Calculated properties

formula	space group	system	functional	remark	result	lab value
BaMnO4Pb	No. 107	-	HLE16	-	largest spin moment on one atom 3.382 μB	-
Al4Co2CuRh	No. 166	-	r²SCAN	-	volume 12.2 Å³/atom	-
Ag2CaSSe3Sn	No. 1	-	MACE-MPA-0 (machine-learned potential)	-	lowest optical phonon at the zone centre (negative if imaginary) 22.41 cm⁻¹	-
AgTiZn6	No. 123	-	PET-MAD-S 1.6 (machine-learned potential)	-	volume 14.8 Å³/atom	-
Ba2O4Si	No. 11	-1.2% biaxial strain in the (100) plane	HSE06	-	volume 17.8 Å³/atom	unstrained Ba2O4Si (Pnma): volume = 15.84 Å³/atom (diffraction)
Sc2SeTe2	No. 160	+1.2% biaxial strain in the (0001) plane	r2SCAN+rVV10	-	strain normal to the (0001) plane -0.715 %	-
MnO6RaTe	No. 149	at 4 GPa	SCAN	-	mean electron mass 0.97 m_e	-
K3NbO2SSe	No. 35	-	HSE06	-	density 2.521 g/cm³; mean distance to the nearest neighbour 2.315 Å; lattice constant a 9.449 Å; lattice constant b 10.51 Å; lattice constant c 9.374 Å	-
Ag2Cu7	No. 162	+3% shear strain between [0001] and [1-100]	EAM (force field)	-	energy relative to the unstrained cell 1.497 meV/atom; shear stress 1.209 GPa	-
Cd4HgZnTe6	P3m1	-	Stillinger-Weber (force field)	without LO-TO splitting	top optical phonon 260 cm-1	-
CoGe	No. 194	-	PBEsol+DMFT	-	theoretical band gap 0.00 eV	CoGe (P213): band gap = 0 eV (metallic, no gap)
Ca2In	No. 62	-1% biaxial strain in the (001) plane	PBEsol	-	volume 30.4 Å³/atom	unstrained Ca2In (Pnma): volume = 32.53 Å³/atom (diffraction)
C42H24N16Se2	No. 2	-	r2SCAN+D3(BJ)	-	volume 11.3 Å³/atom	-
Li2PtAl	F-43m	-	LDA	-	bulk modulus 99 GPa	-
CsPb2F5	I4/mmm	-	rev-vdW-DF2	-	volume 19.6 Å³/atom	-
C4H16Cl6N2Pt	No. 71	at 2 GPa	r2SCAN+D3(BJ)	doubtful	hole mass (harmonic mean over directions) 3.935 m_e	-
HgN3	P21/c	at 0.5 GPa	HSE06+D3	-	longest distance from Hg to its first shell of neighbours 2.171 Å; change in volume -2.630 %	-
CoMgMnPt	No. 111	-	MACE-MPA-0 (machine-learned potential)	-	volume 14.0 Å³/atom	-
Mg2N4TaZr	No. 65	-	r²SCAN	-	density of states within about 0.4 eV of the Fermi level 0.111 states/eV per atom; energy relative to the P2/m order -26.59 meV/atom	-
Co3SiZn2	No. 164	-	PET-OMat-S (machine-learned potential)	-	elastic constant C44 78.69 GPa; Poisson's ratio (Hill average) 0.300; longitudinal speed of sound in a polycrystal 6.050 km/s; transverse speed of sound in a polycrystal 3.235 km/s; elastic Debye temperature 478.6 K	-
Br4Cs2I2W	No. 139	-	SevenNet-l3i5 (machine-learned potential)	-	shear modulus (Hill average) 3.29 GPa; Young's modulus (Hill average) 8.70 GPa; elastic constant C11 12.84 GPa; elastic constant C12 5.24 GPa; elastic constant C13 6.67 GPa; elastic constant C33 10.72 GPa	-
TaMo2Ni	R-3m	-	PET-OMat-S (machine-learned potential)	-	energy of formation 0.29 eV/atom	-
BaNiO2	No. 63	-	HSE06	-	theoretical band gap 2.92 eV	-
PbGeBr4	C2/m	-	r2SCAN+rVV10	-	hole mass (harmonic mean over directions) 1.107 m_e; energy relative to the C2 structure 10.22 meV/atom	-
C4Ga4Si	No. 186	-	r²SCAN	-	hole mass (harmonic mean over directions) 0.477 m_e	-
Ti3VRu2Si4	Amm2	-	r²SCAN	-	density of states within about 0.2 eV of the Fermi level 0.536 states/eV per atom; spin polarisation near the Fermi level -8.17 %; largest spin moment on one atom 1.365 μB	-
Ca4ClPSe2	No. 139	-	HSE06	-	volume 25.7 Å³/atom	-
Ag2MnO6Se	No. 146	on the lattice of Ag2MnTeO6	PBEsol	-	largest spin moment on one atom 2.664 μB	-
Al2Cu2InSc2Sn	No. 65	+2.25% biaxial strain in the (100) plane	HSE06	-	density of states within about 0.2 eV of the Fermi level 0.364 states/eV per atom; mean in-plane stress, positive in tension 3.602 GPa	-
HNiSe2	No. 31	on the lattice of HNiS2	PBEsol+DMFT	-	largest lasting moment of a d shell in the paramagnet 0.066 μB; largest instantaneous moment of a d shell 0.997 μB; mass enhancement of the quasiparticles 1.127	-
ScSb3Se6	R-3m	-	EV93	-	theoretical smallest direct gap 0.191 eV	-
wurtzite AsGa	-	-1.5% biaxial strain in the (11-20) plane	HSE06	-	volume 22.4 Å³/atom	unstrained AsGa (F-43m): volume = 22.59 Å³/atom (diffraction)